First-principles data

Within GGA-PBEsol, tetragonal Ba2TiTaO6 (barium titanium tantalum oxide) (P4/mmm, #123) (-3% biaxial strain in the (001) plane) is found to have an a of 3.912 Å, a lattice parameter c of 8.243 Å, a crystallographic density D_x of 7.891 g/cc, an average nearest-neighbor distance of 2.133 Å, a minimum first-shell coordination distance d_min of O of 1.956 Å and a distance from O to its farthest first-shell neighbor of 2.088 Å.

Within rev-vdW-DF2, alpha-diselenium dibromide (at 4 GPa) is found to have an a of 15.97 Å, a b-axis length of 6.234 Å, a lattice parameter c of 3.891 Å, a crystallographic density D_x of 5.450 g/cc, an average nearest-neighbor distance of 2.517 Å and a minimum first-shell coordination distance d_min of Br of 2.550 Å. In experiments on SeBr (Aea2), a = 14.069, b = 6.744, c = 5.309 Å (diffraction, on the paper's own axes).

Within PBE+D3(BJ), V2S3Se (P-6m2) (+1.5% biaxial strain in the (0001) plane) is found to have an a of 3.228 Å, a lattice parameter c of 23.26 Å, a crystallographic density D_x of 4.383 g/cc, an average nearest-neighbor distance of 2.392 Å, a minimum first-shell coordination distance d_min of S of 2.366 Å and a distance from S to its farthest first-shell neighbor of 2.369 Å.

Within r²SCAN, orthorhombic tungstic oxide (WO3) (Cmcm, #63) (+2.4% uniaxial strain along [001]) is found to have an a of 5.429 Å, a b-axis length of 5.460 Å, a lattice parameter c of 7.660 Å, a crystallographic density D_x of 6.782 g/cc, an average nearest-neighbor distance of 1.827 Å and a minimum first-shell coordination distance d_min of W of 1.793 Å. When unstrained WO3 (monoclinic, P21/c) is measured, the density is 7.2 g/cm³.

monoclinic WTeMo2O12 (Cm, #8) (-1.5% biaxial strain in the (001) plane) was studied in GGA-PBEsol, where its a equals 10.53 Å, its b-axis length equals 10.53 Å, its lattice parameter c equals 3.901 Å, its crystallographic density D_x equals 5.337 g/cc, its average nearest-neighbor distance equals 1.808 Å and its minimum first-shell coordination distance d_min of W equals 1.774 Å.

Within GGA-PBE, tetragonal Y-Co-In compound YCo9In2 (P4/mbm, #127) is found to have an a of 8.226 Å and a lattice parameter c of 4.863 Å.

cubic ordered InP0.5As0.5 (F-43m, #216) was studied in GGA-PBEsol, where its a equals 11.94 Å, its crystallographic density D_x equals 5.232 g/cc, its average nearest-neighbor distance equals 2.570 Å, its minimum first-shell coordination distance d_min of As equals 2.596 Å and its distance from As to its farthest first-shell neighbor equals 2.616 Å.

monoclinic CrTi2HfN4 (chromium titanium hafnium nitride) (P2/m, #10) (+0.8% biaxial strain in the (001) plane) was studied in DFT-LDA, where its a equals 5.151 Å, its b-axis length equals 3.041 Å, its lattice parameter c equals 5.159 Å, its crystallographic density D_x equals 8.359 g/cc, its average nearest-neighbor distance equals 2.094 Å and its minimum first-shell coordination distance d_min of Cr equals 2.106 Å.

Within GGA-PBE, hexagonal V-Rh-Pd compound V2Rh3Pd3 (P63/mmc, #194) is found to have an a of 5.442 Å and a lattice parameter c of 8.853 Å.

hexagonal ordered Hf0.5Zr0.5 (P-6m2, #187) (-1% biaxial strain in the (0001) plane) was studied in GGA-PBEsol, where its a equals 3.137 Å, its lattice parameter c equals 5.103 Å, its crystallographic density D_x equals 10.30 g/cc, its average nearest-neighbor distance equals 3.129 Å, its minimum first-shell coordination distance d_min of Zr equals 3.129 Å and its distance from Zr to its farthest first-shell neighbor equals 3.137 Å.

Within GGA-PBE, C54 titanium disilicide (Fddd, #70) (-1% uniaxial strain along [001]) is found to have an a of 4.818 Å, a b-axis length of 8.271 Å, a lattice parameter c of 8.472 Å, a crystallographic density D_x of 4.094 g/cc, an average nearest-neighbor distance of 2.525 Å and a minimum first-shell coordination distance d_min of Si of 2.518 Å. In the lab, TiSi2 (Fddd) shows a = 4.8, b = 8.268, c = 8.552 Å (diffraction, on the paper's own axes). In the lab, unstrained TiSi2 (Fddd) shows a density of 4.043 g/cm³.

cubic Cs2AuInBr6 (cesium gold indium bromide) (Fm-3m, #225) (at 2 GPa) was studied in GGA-PBE, where its a equals 10.93 Å, its crystallographic density D_x equals 5.372 g/cc, its average nearest-neighbor distance equals 2.958 Å, its minimum first-shell coordination distance d_min of Cs equals 3.866 Å, its distance from Cs to its farthest first-shell neighbor equals 3.866 Å and its volume change equals -6.311 %.

Within GGA-PBEsol, monoclinic BaPI (Cc, #9) (+2.4% biaxial strain in the (100) plane) is found to have an a of 9.947 Å, a b-axis length of 5.051 Å, a lattice parameter c of 9.640 Å, a crystallographic density D_x of 4.608 g/cc, an average nearest-neighbor distance of 2.852 Å and a minimum first-shell coordination distance d_min of Ba of 3.320 Å.

tetragonal Na-Ga compound NaGa4 (I4/mmm, #139) was studied in GGA-PBEsol, where its a equals 4.212 Å, its crystallographic density D_x equals 5.037 g/cc and its distance from Ga to its farthest first-shell neighbor equals 2.623 Å. In experiments on it, a = 4.23, c = 11.272 Å (diffraction).

Within GGA-PBEsol, cubic strontium titanium oxide (Pm-3m, #221) (-3% biaxial strain in the (111) plane) is found to have an a of 3.846 Å, a crystallographic density D_x of 5.363 g/cc, an average nearest-neighbor distance of 2.073 Å, a minimum first-shell coordination distance d_min of Sr of 2.672 Å, a distance from Sr to its farthest first-shell neighbor of 2.767 Å and an out-of-plane strain normal to (111) of 2.104 %. When unstrained SrTiO3 (isometric, Pm-3m) is measured, the density is 5.13 g/cm³ (single crystal). When unstrained SrTiO3 (perovskite, Pm-3m) is measured, a = 3.905 Å (298 K).

orthorhombic AgCuHgI4 (silver copper mercury iodide) (P222, #16) (-1% biaxial strain in the (001) plane) was studied in GGA-PBE, where its a equals 6.212 Å, its b-axis length equals 6.355 Å, its lattice parameter c equals 6.615 Å, its crystallographic density D_x equals 5.593 g/cc, its average nearest-neighbor distance equals 2.699 Å and its minimum first-shell coordination distance d_min of Ag equals 2.858 Å.

InPS4 (I-4) was studied in GGA-PBE, where its a equals 5.861 Å, its lattice parameter c equals 9.145 Å, its crystallographic density D_x equals 2.897 g/cc and its average nearest-neighbor distance equals 2.141 Å. Experiment gives it a = 5.59 Å (tetragonal) and a density of 3.177 g/cm³ (tetragonal, calculated from X-ray cell).

Within PBE+D3(BJ), trigonal SnPtSe4 (tin platinum selenide) (P-3m1, #164) is found to have an a of 3.811 Å, a lattice parameter c of 10.76 Å, a crystallographic density D_x of 7.728 g/cc and an average nearest-neighbor distance of 2.630 Å.

Within GGA-PBEsol, HfSnO4 (Cmmm) (+2.4% uniaxial strain along [100]) is found to have an a of 6.936 Å, a b-axis length of 6.837 Å, a lattice parameter c of 3.168 Å, a crystallographic density D_x of 7.986 g/cc, an average nearest-neighbor distance of 2.074 Å and a minimum first-shell coordination distance d_min of O of 2.070 Å.

Within GGA-PBE, NaLi2Bi3S6 (C2/m) (+1.5% biaxial strain in the (010) plane) is found to have an a of 7.069 Å, a b-axis length of 11.95 Å, a lattice parameter c of 7.010 Å, a crystallographic density D_x of 5.102 g/cc, an average nearest-neighbor distance of 2.777 Å and a minimum first-shell coordination distance d_min of S of 2.712 Å.

WSiC2 (P3m1) was studied in GGA-PBEsol, where its a equals 3.089 Å, its lattice parameter c equals 22.17 Å, its crystallographic density D_x equals 8.554 g/cc, its average nearest-neighbor distance equals 1.931 Å, its minimum first-shell coordination distance d_min of W equals 1.970 Å and its distance from W to its farthest first-shell neighbor equals 2.107 Å.

orthorhombic lanthanum orthoferrite (LaFeO3) (Pnma, #62) was studied in GGA-PBEsol, where its a equals 5.387 Å, its b-axis length equals 7.624 Å, its lattice parameter c equals 5.447 Å, its crystallographic density D_x equals 7.208 g/cc, its average nearest-neighbor distance equals 2.031 Å and its minimum first-shell coordination distance d_min of Fe equals 1.931 Å. In the lab, it shows a = 5.563, b = 7.843, c = 5.552 Å (orthorhombic perovskite, Pnma setting, powder XRD, on the paper's own axes) and a density of 6.63 g/cm³ (orthorhombic).

Within PBE+U, Rb2Ni3TiF12 (R-3m) is found to have an a of 7.301 Å and a lattice parameter c of 18.61 Å.

Within GGA-PBEsol, orthorhombic Pb2ZrSnO6 (lead zirconium tin oxide) (Amm2, #38) (-0.75% biaxial strain in the (100) plane) is found to have an a of 4.149 Å, a b-axis length of 8.148 Å, a lattice parameter c of 8.241 Å, a crystallographic density D_x of 8.587 g/cc, an average nearest-neighbor distance of 2.131 Å and a minimum first-shell coordination distance d_min of O of 1.991 Å.

monoclinic K3MnTi7O17 (potassium manganese titanium oxide) (Cm, #8) was studied in PBE+U, where its a equals 15.88 Å, its b-axis length equals 3.839 Å, its lattice parameter c equals 12.23 Å and its conventional unit cell angle β equals 96.80 °.

Within r²SCAN, monoclinic Ag-Cu-Ni-Sn compound AgCu4NiSn2 (Pm, #6) (-0.8% biaxial strain in the (010) plane) is found to have an a of 4.792 Å, a b-axis length of 4.390 Å, a lattice parameter c of 5.496 Å, a crystallographic density D_x of 9.453 g/cc, an average nearest-neighbor distance of 2.622 Å and a minimum first-shell coordination distance d_min of Sn of 2.627 Å.

Within r²SCAN, hexagonal GeTiO4 (P63mc, #186) is found to have an a of 5.764 Å, a lattice parameter c of 9.400 Å, a crystallographic density D_x of 2.265 g/cc and an average nearest-neighbor distance of 1.743 Å.

Within GGA-PBEsol, trigonal ordered Cd0.25Zn0.75S (P3m1, #156) (-2.4% uniaxial strain along [1-100]) is found to have an a of 3.796 Å, a lattice parameter c of 12.80 Å, a crystallographic density D_x of 4.465 g/cc, an average nearest-neighbor distance of 2.334 Å, a minimum first-shell coordination distance d_min of S of 2.304 Å and a distance from S to its farthest first-shell neighbor of 2.500 Å.

trigonal YLuO3 (yttrium lutetium oxide) (P3m1, #156) (-1.5% biaxial strain in the (0001) plane) was studied in GGA-PBE, where its a equals 3.583 Å, its lattice parameter c equals 5.959 Å, its crystallographic density D_x equals 7.816 g/cc, its average nearest-neighbor distance equals 2.237 Å, its minimum first-shell coordination distance d_min of Lu equals 2.148 Å and its distance from Lu to its farthest first-shell neighbor equals 2.303 Å.

monoclinic MgCd2CoO4 (magnesium cadmium cobalt oxide) (Cm, #8) was studied in GGA-PBEsol, where its a equals 5.830 Å, its b-axis length equals 3.373 Å, its lattice parameter c equals 11.14 Å, its crystallographic density D_x equals 5.640 g/cc, its average nearest-neighbor distance equals 2.018 Å and its conventional unit cell angle β equals 90.22 °.

WMoCo2Al4 (Pmm2) (-1% biaxial strain in the (001) plane) was studied in GGA-PBE (remark: not the ground state), where its a equals 3.473 Å, its b-axis length equals 3.820 Å, its lattice parameter c equals 8.310 Å, its crystallographic density D_x equals 7.613 g/cc, its average nearest-neighbor distance equals 2.581 Å and its minimum first-shell coordination distance d_min of Co equals 2.573 Å.

Within PBE+D3(BJ), trigonal TeSe (P3221, #154) (+0.8% biaxial strain in the (0001) plane) is found to have an a of 4.201 Å, a lattice parameter c of 11.07 Å, a crystallographic density D_x of 6.085 g/cc, an average nearest-neighbor distance of 2.675 Å, a minimum first-shell coordination distance d_min of Te of 2.675 Å and a distance from Te to its farthest first-shell neighbor of 2.675 Å.